DFT results

- perovskite CaSnO3: optB88-vdW volume 13 Å^3/atom; vs measured: volume 12.42 Å³/atom (diffraction)
- YTe3 (Cmcm): revPBE+D3 volume 28 Å^3/atom
- KSb5S8 (Pc): BEEF-vdW volume 29 Å^3/atom
- LiEuPSe4 (Ama2): DFT (PBE) volume 26 Å^3/atom